Computed values

PBE predicts that Ba₃ZrRu₂O₉ (barium zirconium ruthenium oxide) (P-3m1, trigonal) has a B0 of 160 GPa. MACE-MPA-0 (machine-learned potential) predicts that RuPd₂NiGe₄ (ruthenium palladium nickel germanide) (Pm, monoclinic) has a B0 of 123 GPa. rigid-ion Morse (force field) gives Sr₂ZrSnO₆ (strontium zirconium tin oxide) (Pmm2, orthorhombic) (remark: doubtful) a B0 of 168 GPa. r²SCAN gives RbBiO₃ (rubidium bismuth oxide) (Pm-3m, cubic) a B0 of 103 GPa. PBEsol gives wurtzite InAs (P63mc) a B0 of 56 GPa. Measurements on InAs (F-43m) find a bulk modulus of 57.9 GPa (from measured elastic constants). SevenNet-0 (machine-learned potential) gives PbSrGe₂O₆ (P4/mmm, tetragonal) (in the unit cell of BaSrGe₂O₆) a B0 of 133 GPa. PBEsol predicts that cubic perovskite YAlO₃ (Pm-3m, cubic) has a B0 of 216 GPa. Experimentally, YAlO3 (Pnma) has a bulk modulus of 192 GPa (isothermal equation of state from diffraction to 8.8 GPa). PET-MAD-S 1.6 (machine-learned potential) gives MgGa₂GeN₄ (Pmm2, orthorhombic) a B0 of 162 GPa. r²SCAN gives Mg3SSeTe (P3m1) a B0 of 47 GPa. MACE-MPA-0 (machine-learned potential) predicts that Li₆ZnCl₈ (lithium zinc chloride) (Fm-3m, cubic) has a B0 of 32 GPa. PET-OMAD-S (machine-learned potential) predicts that Ga₃N₂Bi (I-4m2, tetragonal) has a B0 of 87 GPa. MACE-MPA-0 (machine-learned potential) gives Ag₁₀Cu₂Sn₃Sb (silver copper tin antimonide) (Pm, monoclinic) a B0 of 69 GPa. PBE gives α-NaS a B0 of 27 GPa. LDA gives CdTe (cadmium telluride) a B0 of 46 GPa. In experiments on CdTe (F-43m), the bulk modulus is 42.4 GPa (zincblende). PET-OMat-S (machine-learned potential) gives Ni₂Cu₂CdGe (nickel copper cadmium germanide) (P-6m2, hexagonal) a B0 of 132 GPa. PBE predicts that ordered MgS₀.₅Se₀.₅ (P-4m2, tetragonal) has a B0 of 50 GPa. PET-OMat-S (machine-learned potential) gives LaBi₂TiO₆ (lanthanum bismuth titanium oxide) (R3, rhombohedral) a B0 of 88 GPa. PBE predicts that AlN (aluminum nitride) (Fm-3m, cubic) has a B0 of 252 GPa. As measured, it has a bulk modulus of 221 GPa (rock-salt, high-pressure phase, zero-pressure value, energy-dispersive XRD). PBEsol gives trigonal Te (P3121) a B0 of 37 GPa. As measured, it has a bulk modulus of 23 GPa (298 K). PET-OMAD-S (machine-learned potential) gives Mg2STe (P3m1) a B0 of 42 GPa. PBEsol predicts that ordered Si₀.₁₂₅Ge₀.₈₇₅ (P-43m, cubic) has a B0 of 72 GPa. MACE-MPA-0 (machine-learned potential) gives YScAl2O6 (P-3m1) a B0 of 174 GPa. PBEsol predicts that ScBN₂ (P4/mmm, tetragonal) has a B0 of 219 GPa. SevenNet-0+D3(BJ) (machine-learned potential) predicts that Sc₂GeSiO₇ (Cm, monoclinic) has a B0 of 140 GPa.